Simulation summary

MACE-MPA-0 (machine-learned potential) run on BiSb7 (R3m) finished: C44 = 15.50 GPa, Poisson's ratio from the Hill-averaged bulk and shear moduli = 0.320, longitudinal sound speed in the polycrystalline material = 2.863 km s⁻¹, transverse acoustic velocity v_T in polycrystalline form = 1.473 km s⁻¹, Debye temperature (elastic) = 153.0 K
r2SCAN run on In2GaAs3 (P3m1) finished: C44 = 28.86 GPa, Poisson's ratio from the Hill-averaged bulk and shear moduli = 0.273, H_V (empirical estimate) = 4.906 GPa, longitudinal sound speed in the polycrystalline material = 4.365 km s⁻¹, transverse acoustic velocity v_T in polycrystalline form = 2.441 km s⁻¹, Debye temperature (elastic) = 271.0 K
PBEsol run on Al finished: C44 = 34.40 GPa [lab value: C44 = 28.2 GPa (fcc, single crystal)]
MACE-MPA-0 (machine-learned potential) run on AuS (P63mc) finished: C44 = 6.56 GPa, Poisson's ratio from the Hill-averaged bulk and shear moduli = 0.463
SevenNet-l3i5 (machine-learned potential) run on MgCdZn2Te4 (P3m1) finished: C44 = 13.01 GPa
PET-OMAD-S (machine-learned potential) run on TiNbCSi (R3m) finished: C44 = 41.20 GPa, Poisson's ratio from the Hill-averaged bulk and shear moduli = 0.340, longitudinal sound speed in the polycrystalline material = 6.710 km s⁻¹, transverse acoustic velocity v_T in polycrystalline form = 3.305 km s⁻¹, Debye temperature (elastic) = 466.6 K
MACE-MPA-0 (machine-learned potential) run on Ca2Zn3O5 (R3m) finished: C44 = 8.37 GPa, Poisson's ratio from the Hill-averaged bulk and shear moduli = 0.404, longitudinal sound speed in the polycrystalline material = 5.432 km s⁻¹, transverse acoustic velocity v_T in polycrystalline form = 2.185 km s⁻¹, Debye temperature (elastic) = 301.2 K
PET-MAD-S 1.6 (machine-learned potential) run on Cs2AgAsBr6 (P4/mmm) finished: C44 = 9.59 GPa
LDA run on SnSi3 (P3m1) finished: C44 = 39.92 GPa
MACE-MPA-0 (machine-learned potential) run on Au4GaAl7 (R3m) finished: C44 = 36.87 GPa
GFN1-xTB (tight binding) run on NiAs-type AlAs (P63/mmc) (remark: doubtful: it relaxed to a cell whose proportions differ from the given one's by over 8%) finished: C44 = 37.70 GPa
EAM (force field) run on WAl5 (P6322) finished: C44 = 16.93 GPa
LDA run on CdHgS2 (P-4m2) finished: C44 = 25.28 GPa, Poisson's ratio from the Hill-averaged bulk and shear moduli = 0.380, longitudinal sound speed in the polycrystalline material = 3.698 km s⁻¹, transverse acoustic velocity v_T in polycrystalline form = 1.629 km s⁻¹, Debye temperature (elastic) = 188.3 K
PET-OMat-S+D3(BJ) (machine-learned potential) run on Mg3Zn3STe5 (P3m1) finished: C44 = 12.82 GPa, Poisson's ratio from the Hill-averaged bulk and shear moduli = 0.342, longitudinal sound speed in the polycrystalline material = 3.845 km s⁻¹, transverse acoustic velocity v_T in polycrystalline form = 1.886 km s⁻¹, Debye temperature (elastic) = 206.0 K
SevenNet-l3i5 (machine-learned potential) run on BiAgO2 (R-3m) finished: C44 = 7.92 GPa, Poisson's ratio from the Hill-averaged bulk and shear moduli = 0.410
PET-OMat-S (machine-learned potential) run on PbNbCSn (P3m1) finished: C44 = 25.28 GPa, Poisson's ratio from the Hill-averaged bulk and shear moduli = 0.305, longitudinal sound speed in the polycrystalline material = 3.375 km s⁻¹, transverse acoustic velocity v_T in polycrystalline form = 1.788 km s⁻¹, Debye temperature (elastic) = 213.2 K
PBEsol run on PtCuIn (F-43m) finished: C44 = 16.01 GPa, Poisson's ratio from the Hill-averaged bulk and shear moduli = 0.449, longitudinal sound speed in the polycrystalline material = 3.582 km s⁻¹, transverse acoustic velocity v_T in polycrystalline form = 1.089 km s⁻¹, Debye temperature (elastic) = 142.8 K
SevenNet-0 (machine-learned potential) run on CuZnO2 (P-4m2) finished: C44 = 41.11 GPa, Poisson's ratio from the Hill-averaged bulk and shear moduli = 0.421, longitudinal sound speed in the polycrystalline material = 5.477 km s⁻¹, transverse acoustic velocity v_T in polycrystalline form = 2.019 km s⁻¹, Debye temperature (elastic) = 297.2 K
PBE run on BaGaGeH (P3m1) finished: C44 = 33.16 GPa, Poisson's ratio from the Hill-averaged bulk and shear moduli = 0.190, longitudinal sound speed in the polycrystalline material = 4.027 km s⁻¹, transverse acoustic velocity v_T in polycrystalline form = 2.491 km s⁻¹, Debye temperature (elastic) = 290.5 K
MACE-MPA-0 (machine-learned potential) run on PbCuS2 (P4/mmm) finished: C44 = 22.68 GPa, Poisson's ratio from the Hill-averaged bulk and shear moduli = 0.310, longitudinal sound speed in the polycrystalline material = 3.893 km s⁻¹, transverse acoustic velocity v_T in polycrystalline form = 2.043 km s⁻¹, Debye temperature (elastic) = 247.0 K
GFN1-xTB (tight binding) run on wurtzite BP (P63mc) finished: C44 = 114.1 GPa, Poisson's ratio from the Hill-averaged bulk and shear moduli = 0.171, H_V (empirical estimate) = 20.69 GPa, longitudinal sound speed in the polycrystalline material = 10.92 km s⁻¹, transverse acoustic velocity v_T in polycrystalline form = 6.880 km s⁻¹, Debye temperature (elastic) = 985.2 K [lab value: BP (F-43m): Poisson's ratio = 0.19, Vickers hardness = 38 GPa (load-invariant hardness); BP (zincblende, F-43m): Debye temperature = 1025 K]
PBEsol run on In4GaAlSb6 (P3m1) (remark: doubtful) finished: C44 = 18.01 GPa, Poisson's ratio from the Hill-averaged bulk and shear moduli = 0.317, H_V (empirical estimate) = 2.837 GPa, longitudinal sound speed in the polycrystalline material = 3.585 km s⁻¹, transverse acoustic velocity v_T in polycrystalline form = 1.857 km s⁻¹, Debye temperature (elastic) = 193.6 K
CHGNet 0.3.0 (machine-learned potential) run on AgSbHf2O6 (R3) finished: C44 = 25.38 GPa, Poisson's ratio from the Hill-averaged bulk and shear moduli = 0.351, longitudinal sound speed in the polycrystalline material = 4.145 km s⁻¹, transverse acoustic velocity v_T in polycrystalline form = 1.985 km s⁻¹, Debye temperature (elastic) = 268.1 K
PET-OMAD-S (machine-learned potential) run on NbSi4C5 (P3m1) finished: C44 = 15.61 GPa
PET-OMat-S (machine-learned potential) run on Ge5SnN8 (I-4) finished: C44 = 116.2 GPa
PET-OMat-S (machine-learned potential) run on SrAsFeSnO6 (R3) finished: C44 = 37.21 GPa
PBEsol run on Ga2AlAs2Sb (P3m1) finished: C44 = 32.06 GPa, Poisson's ratio from the Hill-averaged bulk and shear moduli = 0.263, H_V (empirical estimate) = 5.301 GPa, longitudinal sound speed in the polycrystalline material = 4.719 km s⁻¹, transverse acoustic velocity v_T in polycrystalline form = 2.677 km s⁻¹, Debye temperature (elastic) = 304.1 K
MACE-MPA-0 (machine-learned potential) run on Ru6AgNi (P-6m2) finished: C44 = 90.50 GPa, Poisson's ratio from the Hill-averaged bulk and shear moduli = 0.319, longitudinal sound speed in the polycrystalline material = 5.989 km s⁻¹, transverse acoustic velocity v_T in polycrystalline form = 3.088 km s⁻¹, Debye temperature (elastic) = 429.2 K
MACE-MPA-0 (machine-learned potential) run on MgZnSi2O6 (R3) finished: C44 = 55.93 GPa, Poisson's ratio from the Hill-averaged bulk and shear moduli = 0.285, longitudinal sound speed in the polycrystalline material = 8.252 km s⁻¹, transverse acoustic velocity v_T in polycrystalline form = 4.524 km s⁻¹, Debye temperature (elastic) = 717.1 K
PBEsol run on Pd finished: C44 = 82.34 GPa, Poisson's ratio from the Hill-averaged bulk and shear moduli = 0.374, longitudinal sound speed in the polycrystalline material = 4.833 km s⁻¹, transverse acoustic velocity v_T in polycrystalline form = 2.164 km s⁻¹, Debye temperature (elastic) = 296.8 K [lab value: C44 = 71.37 GPa (single crystal, 293 K, ultrasonic), Poisson's ratio = 0.39 (fcc), longitudinal speed of sound = 4540 m/s (fcc, 293 K), transverse speed of sound = 1.958 km/s (298 K, quasi-isotropic), Debye temperature = 274 K (fcc)]
PBE+D3(BJ) run on NaInBr4 (P3m1) finished: C44 = 10.21 GPa
PET-MAD-S 1.6 (machine-learned potential) run on K2Ge2PSb (P3m1) finished: C44 = 18.01 GPa, Poisson's ratio from the Hill-averaged bulk and shear moduli = 0.258, longitudinal sound speed in the polycrystalline material = 3.972 km s⁻¹, transverse acoustic velocity v_T in polycrystalline form = 2.268 km s⁻¹, Debye temperature (elastic) = 245.4 K